First-principles data

Experiment gives Fe (phase not stated) a band gap of 0 eV (a metal, no gap). rev-vdW-DF2 gives iron (space group Fm-3m) (remark: doubtful) a computed energy gap of 0.0 eV. As measured, SrSi6N8 (Imm2) has a band gap of 3.6 eV (powder, diffuse reflectance edge). DFT (PBE) predicts that SrSi₆N₈ (space group Imm2) has a computed energy gap of 3.3 eV. HSE06@PBE predicts that PbZnS₂ (lead zinc sulfide) (space group P3m1) has a computed energy gap of 1.4 eV. HSE06@PBE predicts that a two-dimensional structure of SnPtSe₄ (tin platinum selenide) has a computed energy gap of 1.5 eV. DFT (PBE) predicts that Al2TaNbO8 (space group P2) has a computed energy gap of 3.3 eV. DFT (r2SCAN) gives ordered Si₀.₅Ge₀.₅O₂ (space group P-4m2) (with the lattice vectors of TiGeO₄) a computed energy gap of 2.0 eV. DFT (PBE) gives ordered MgSe₀.₂₅Te₀.₇₅ (space group P3m1) (+1.5% (0001) biaxial strain) a computed energy gap of 2.0 eV. PBE+D3 gives ordered GaTe₀.₂₅Se₀.₅S₀.₂₅ (space group P3m1) a computed energy gap of 0.4 eV. DFT (PBEsol) predicts that YNi₂Si₂ (yttrium nickel silicide) (space group I4/mmm) (+1.5% (001) biaxial strain) has a computed energy gap of 0.0 eV. When unstrained BaTiO3 (tetragonal, P4mm) is measured, the band gap is 3.2 eV. GW (G0W0@PBE) gives rhombohedral barium titanate (space group R3m) (-3% (0001) biaxial strain) a computed energy gap of 3.9 eV. As measured, Si0.5Ge0.5 (alloy, amorphous) has an optical gap of 1.45 eV (film, hydrogenated a-Si,Ge:H, about 50 at.% Ge, glow discharge, Tauc plot). GFN1-xTB (tight binding) predicts that SiGe (space group P63/mmc) has a computed energy gap of 0.0 eV. Experimentally, WO3 (P6/mmm) has a band gap of 2.81 eV (nanostructure, UV-vis diffuse reflectance). DFT (LDA) predicts that hexagonal WO3 (space group P6/mmm) has a computed energy gap of 0.4 eV. In the lab, unstrained HfO2 (monoclinic, P21/c) shows a band gap of 5.7 eV. DFT (LDA) predicts that rutile HfO2 (space group P42/mnm) (+2% uniaxial strain along [110]) has a computed energy gap of 3.7 eV. In experiments on unstrained ZnSnO3 (R-3), the optical gap is 3.7 eV (at an unstated temperature, by optical absorption). HSE06@PBE gives ZnSnO3 (space group R32) (+2% biaxial strain in the (0001) plane, other dimensions held) a computed energy gap of 2.7 eV. hybrid DFT (HSE06) predicts that a two-dimensional structure of tin diselenide has a computed energy gap of 1.4 eV. In the lab, BN (P63/mmc) shows a band gap of 5.95 eV (hexagonal, single crystal, direct). MS2 gives h-boron nitride a computed energy gap of 4.0 eV. Experimentally, unstrained KF (rocksalt, Fm-3m) has a band gap of 10.9 eV (80 K, direct, Γ15(3/2)-Γ1 interband threshold, optical absorption). PBE0 gives carobbiite (potassium fluoride) (+3.6% biaxial (111) strain at constant perpendicular cell length) a computed energy gap of 8.4 eV. DFT (PBEsol) predicts that Sc3C2F (space group P-3m1) (P-3m1 order with 17% unlike pairs) has a computed energy gap of 0.0 eV. DFT (r2SCAN) predicts that a two-dimensional structure of ordered Sn₀.₇₅Ge₀.₂₅S₂ (ε = +3% along the shortest lattice translation, zero transverse strain) has a computed energy gap of 1.5 eV. DFT (PBEsol) gives Ge5Si3 (space group Cm) (+4.5% uniaxial strain along [100], other dimensions held) (remark: doubtful: the gap is so narrow that the bands may be crossed or inverted) a computed energy gap of 0.1 eV. hybrid DFT (HSE06) predicts that GaBP₂ (space group P-4m2) (at 15 gigapascals) (remark: doubtful: the step to a band edge, which was taken from another method's bands, may not hold here) has a computed energy gap of 0.6 eV. HSEsol gives YSc₂N₃ (yttrium scandium nitride) (space group Immm) (uniaxial strain ∥ [100]: -0.5%) a computed energy gap of 0.8 eV. Experiment gives Zr2N2S (P63/mmc) an optical gap of 2.9 eV (film, nanostructure, 99 nm, ellipsometry). DFT (r2SCAN) predicts that beta-Zr₂N₂S (uniaxial strain ∥ [1-100]: +1.5%) has a computed energy gap of 0.9 eV. PBE0@PBE gives spinel cadmium aluminate (space group Fd-3m) a computed energy gap of 4.9 eV. LAK predicts that NbTi₂W₃N₆ (niobium titanium tungsten nitride) (space group P3m1) has a computed energy gap of 0.0 eV. PBEsol+D3(BJ) gives ordered Cd₀.₅Zn₀.₅Cl₂ (space group C2/m) (+1.5% shear deformation between [010] and [001]) a computed energy gap of 3.8 eV. In experiments on Ga1.5Al0.5O3 (alloy, monoclinic beta, C2/m), the band gap is 5.15 eV (film, XPS energy loss onset). GW (G0W0@PBE) predicts that ordered Ga₁.₅Al₀.₅O₃ (space group R3) has a computed energy gap of 4.9 eV. DFT (PBE) gives rhodium aluminide (space group P-6m2) a computed energy gap of 0.0 eV. In experiments on ScBa2TaO6 (Fm-3m), the band gap is 4.66 eV (powder, diffuse reflectance). DFT (r2SCAN) gives ScBa₂TaO₆ (scandium barium tantalum oxide) (space group Amm2) a computed energy gap of 1.9 eV. As measured, LiNbO3 (R3c) has an optical gap of 3.95 eV (taking the gap as indirect, at an unstated temperature, by optical absorption, on a near-stoichiometric single crystal). DFT (PBE) gives ferroelectric lithium niobate (space group R3c) (-1.5% biaxial (10-10) strain at constant perpendicular cell length) a computed energy gap of 3.5 eV. In experiments on HfS0.5Se1.5 (alloy, P-3m1), the band gap is 1.35 eV (300 K, optical absorption edge). GW (G0W0@PBEsol) predicts that ordered HfS₀.₅Se₁.₅ (space group P3m1) has a computed energy gap of 1.0 eV. HSE06@PBE gives a sheet of SnSe (+2% biaxial strain in its plane) a computed energy gap of 1.3 eV.